Computed values

* ZnHgTe2 (R3m): PBE atomic volume 32.9 Å³ per atom
* LaScInBiO<sub>6</sub> (Pm, No. 6): MACE-MPA-0 (machine-learned potential) wavenumber of the lowest-lying optical phonon at the Brillouin zone centre (negative if imaginary) -66.66 cm^-1
* RhCo (P3m1, No. 156), biaxial ε<sub>∥</sub> = -2.4%, (0001) plane: PBE electronic DOS in a window of about ±0.2 eV centered on the Fermi energy 1.185 states/eV per atom, avg. Fermi velocity v<sub>F</sub> 3.201 10⁵ m/s, spin polarization ratio near the Fermi energy -9.16 %, largest local magnetic moment (spin contribution) 1.668 μB
* MoS<sub>2</sub>, 2D sheet, +1% uniaxial strain along the shortest lattice vector: PET-OMAD-S (machine-learned potential) strain energy E<sub>s</sub> 0.969 meV/atom, uniaxial membrane stress (negative in compression) 1.116 N/m
* rutile SnO2 (P42/mnm), +1.6% uniaxial strain along [001], other dimensions held: MACE-MPA-0 (machine-learned potential) strain energy E<sub>s</sub> 3.448 meV/atom, uniaxial stress (tension positive) 5.427 GPa
* LaFeO<sub>3</sub> (R-3c, No. 167): SCAN magnetic moment 0.83 μB/atom [observed: LaFeO3 (orthorhombic perovskite, Pnma): saturation moment per atom = 0.0088 μB (single crystal, in a saturating field, weak ferromagnetic moment of canted antiferromagnet)]
* Na<sub>2</sub>ZnHfO<sub>4</sub> (C2/m, No. 12), shear strain of +3.6% between the [010] and [100] directions: PBE0 calculated minimum direct energy gap 5.801 eV
* Bi (P4/nmm, No. 129), at 0.5 gigapascals: PBEsol a 4.519 Å, lattice parameter c 3.225 Å, ρ<sub>calc</sub> 10.54 g/cm3, average nearest-neighbor distance ⟨d<sub>NN</sub>⟩ 3.214 Å, shortest Bi–X distance (X in the first shell) 3.214 Å, longest Bi–neighbour distance in the first coordination sphere 3.225 Å [observed: Bi (phase not stated) at ambient pressure: density = 9.8 g/cm³ (solid phase)]
* bcc Nb, +1.5% biaxial strain parallel to (001), zero out-of-plane strain: r2SCAN+SOC calculated band gap 0.00 eV [observed: unstrained Nb (Im-3m): band gap = 0 eV (a metal, no gap)]
* Cu<sub>2</sub>MnSn (Cmcm, No. 63), biaxial ε<sub>∥</sub> = -0.75%, (100) plane: WC magnetic moment 0.88 μB/atom [observed: unstrained Cu2MnSn (L21, Fm-3m): saturation moment per atom = 1.03 μB (spontaneous magnetisation at 4.2 or 5 K)]
* Pb2ZrTiO6 (R3m): revPBE calculated band gap 2.68 eV
* zinc-blende GeC (F-43m): GW (G0W0 from PBEsol) calculated minimum direct energy gap 4.400 eV
* GeS, 2D sheet, +1% in-plane biaxial strain: HSE06@PBE calculated band gap 2.08 eV
* simple cubic Si: PBEsol electronic DOS in a window of about ±0.2 eV centered on the Fermi energy 0.425 states/eV per atom, avg. Fermi velocity v<sub>F</sub> 13.32 10⁵ m/s, shear modulus (VRH average) 27.00 GPa, Young's modulus (Voigt–Reuss–Hill average) 74.84 GPa, C11 220.8 GPa, C12 54.04 GPa [observed: Si (Fd-3m): shear modulus = 65.97 GPa (298 K); Si (diamond, Fd-3m): Young's modulus = 169 GPa (298 K, in the (111) plane)]
* Al<sub>4</sub>TeSe<sub>2</sub>S (P3m1, No. 156), biaxial ε<sub>∥</sub> = +1.5%, (0001) plane: LDA atomic volume 25.1 Å³ per atom
* K<sub>2</sub>TaNbO<sub>6</sub> (P4/mmm, No. 123): PBE heat of formation -2.58 eV/atom
* fluorite CaF<sub>2</sub>, uniaxial [110] strain of +0.75%: PBE strain energy E<sub>s</sub> 0.234 meV/atom, uniaxial stress (tension positive) 0.681 GPa
* Au (Fm-3m, No. 225): AM05 electronic DOS in a window of about ±0.2 eV centered on the Fermi energy 0.283 states/eV per atom, avg. Fermi velocity v<sub>F</sub> 13.40 10⁵ m/s, shear modulus (VRH average) 24.98 GPa, Young's modulus (Voigt–Reuss–Hill average) 71.51 GPa, C11 191.4 GPa, C12 163.7 GPa [observed: shear modulus = 27 GPa, Young's modulus = 80 GPa (fcc, 293 K), C11 = 186 GPa (single crystal, 298 K, adiabatic), C12 = 162 GPa (cubic, single crystal, 298 K, adiabatic)]
* TiTaNbN<sub>3</sub> (C2/m, No. 12): PBEsol (remark: doubtful: it includes the strain energy of another functional's geometry) ΔE relative to the Imm2 configuration 0.720 meV/atom
* RbHS (P2<sub>1</sub>/m, No. 11), at the lattice parameters of KHS: PBEsol+D3 calculated band gap 3.22 eV
* Bi3SbTe6 (Pm), +2.4% uniaxial strain along [100], other dimensions held: r2SCAN+D3(BJ) calculated minimum direct energy gap 0.536 eV
* Ti<sub>2</sub>CN (P4/mmm, No. 123): PBE (remark: doubtful: it includes the strain energy of another functional's geometry) heat of formation -1.32 eV/atom
* HfWC (P3m1, No. 156): PBE atomic volume 14.1 Å³ per atom
* NiAs2 (Fm-3m), +0.5% uniaxial strain along [110]: PBEsol (remark: without LO-TO splitting) ω<sub>max</sub>(Γ) 178 cm^-1